First-principles data

We ran PET-MAD-S 1.6 (machine-learned potential) on Sc2Cu2Sn (P4/mbm) and found that its shear modulus (Hill average) is 36.16 GPa, its Young's modulus (Hill average) is 94.49 GPa, its elastic constant C11 is 145.6 GPa, its elastic constant C12 is 40.55 GPa, its elastic constant C13 is 73.03 GPa and its elastic constant C33 is 82.85 GPa.
We ran HSE06+D3 on SrPbCl6 (R-3m) (remark: doubtful) and found that its hole mass (harmonic mean over directions) is 0.840 m_e.
When CBrN (P4/nmm) (at 1.5 GPa) is calculated with rVV10 (remark: without LO-TO splitting), the highest zone-center phonon frequency is 2193 cm⁻¹. In experiments on CBrN (Pmmn) at ambient pressure, the highest zone-centre phonon is 2190 cm⁻¹ (polycrystal, 78 K, Raman).
We ran PBEsol on Sr2Ca2AsBiO (I4mm) (-3% biaxial strain parallel to (110)) and found that its mean electron effective mass is 0.16 electron masses.
We ran MACE-MPA-0 (machine-learned potential) on Ta3Co4Ge2Si2 (Immm) (remark: without LO-TO splitting) and found that its highest zone-center phonon frequency is 441 cm⁻¹.
We ran LDA on Mg2Zr2NiPdIn2 (P-4m2) (remark: doubtful: it includes the strain energy of another functional's geometry) and found that its formation energy is -0.34 eV per atom.
We ran PET-OMat-S (machine-learned potential) on TiMnFe2Ir2Al2 (Fmm2) and found that its bulk modulus is 198 GPa.
When ZrNbW4Cr2N4 (I4mm) (uniaxial strain ∥ [001]: -2.4%) is calculated with OFR2, the density of states within about 0.4 eV of the Fermi level is 0.361 states/eV per atom.
We ran PBEsol on Ni4AgSn2Sb (I4/mmm) and found that its formation energy is 0.18 eV per atom.
When chalcopyrite MgGeAs2 (external pressure of 0.5 GPa) is calculated with HSE06, the theoretical band gap is 1.59 eV.
When C14H18Br2I2N2 (P-1) is calculated with LDA, the volume is 11.2 Å³ per atom. In experiments on it, the volume is 12.17 Å³/atom (120 K, diffraction).
When Mo2Cu3Ni3 (P-6m2) (shear strain of +1.2% between the [0001] and [11-20] directions) is calculated with PBEsol, the density of states within about 0.2 eV of the Fermi level is 1.297 states/eV per atom, the energy relative to the unstrained cell is 0.414 meV/atom and the shear stress is 0.907 GPa.
When Pb2CdSnTe4 (F222) is calculated with PBEsol (remark: doubtful: it relaxed to a cell whose proportions differ from the given one's by over 8%), the volume is 31.2 Å³ per atom.
When Cu2ZnGeSe4 (Pmn2_1) (-0.8% biaxial strain parallel to (100)) is calculated with PET-OMAD-S (machine-learned potential), the energy relative to the unstrained cell is 1.005 meV/atom and the mean in-plane stress, positive in tension is -0.934 GPa.
We ran r²SCAN on NiSeO3 (Pnma) (-4.5% biaxial strain parallel to (001)) (remark: not the ground state; doubtful) and found that its mean electron effective mass is 2.30 electron masses.
We ran PBEsol+SOC on cubic K2ReCl6 (remark: not the ground state) and found that its net magnetic moment is 0.32 μB per atom.
When Sc4Sb2PSe (P4/mmm) is calculated with r²SCAN, the bulk modulus is 81 GPa.
We ran HISS on Ta2Ti2Cu3 (P3m1) and found that its volume is 14.9 Å³ per atom.
When C5FeO5 (C2/c) is calculated with rVV10 (remark: doubtful), the hole mass (harmonic mean over directions) is 5.859 m_e.
We ran vdW-DF2 on C20H14N4 (P-1) (remark: doubtful) and found that its mean electron effective mass is 3.10 electron masses.
We ran PET-OMat-S+D3(BJ) (machine-learned potential) on RbAlS2 (P4_2/m) and found that its shear modulus (Hill average) is 5.26 GPa, its Young's modulus (Hill average) is 13.60 GPa, its energy relative to the Immm structure is 51.03 meV/atom, its Poisson's ratio (Hill average) is 0.293, its longitudinal speed of sound in a polycrystal is 3.002 km/s and its transverse speed of sound in a polycrystal is 1.625 km/s.
When Be2SSe (I-42d) (-3% biaxial strain in the (100) plane, other dimensions held) is calculated with PET-OMAD-S (machine-learned potential), the energy relative to the unstrained cell is 17.89 meV/atom and the mean in-plane stress, positive in tension is -6.598 GPa.
We ran PBEsol on wurtzite CdS (P63mc) (-1% biaxial strain in the (10-10) plane) (remark: doubtful) and found that its static dielectric constant is 9.5. Experiment gives unstrained CdS (wurtzite, P63mc) a static permittivity of 8.7 (298 K, clamped).
We ran r²SCAN on GaVO4 (Cmcm) (fixed AlVO4 cell) (remark: doubtful) and found that its mean electron effective mass is 2.81 electron masses.
We ran r²SCAN on HfCoNi4 (F-43m) (fixed HfPtNi4 cell) and found that its net magnetic moment is 0.43 μB per atom.
We ran WC on Ru2SiGe (P3m1) and found that its theoretical band gap is 0.00 eV. Measurements on RuSi0.5Ge0.5 (alloy, P213) find a band gap of 0.2 eV (electrical transport).
When AsO2 (Pmna) (external pressure of 3 GPa) is calculated with r2SCAN+D3(BJ), the volume is 12.4 Å³ per atom. Experimentally, AsO2 (Pnma) at ambient pressure has a volume of 13.63 Å³/atom (diffraction).
We ran HSE06 on Sc4LiAg3 (P4/mmm) and found that its theoretical band gap is 0.00 eV.
We ran r2SCAN+rVV10 on FrTlMnF5 (Pmmm) and found that its net magnetic moment is 0.00 μB per atom.
When CsVBr6 (F-43m) is calculated with LDA+U, the volume is 31.3 Å³ per atom.
We ran rev-vdW-DF2 on ZnSeO4 (I4_1/a) (uniaxial strain ∥ [100]: -0.75%) and found that its volume is 12.3 Å³ per atom.
When NiAs-type NbS is calculated with BLYP, the density of states within about 0.2 eV of the Fermi level is 0.767 states/eV per atom and the mean Fermi velocity is 4.656 10⁵ m/s.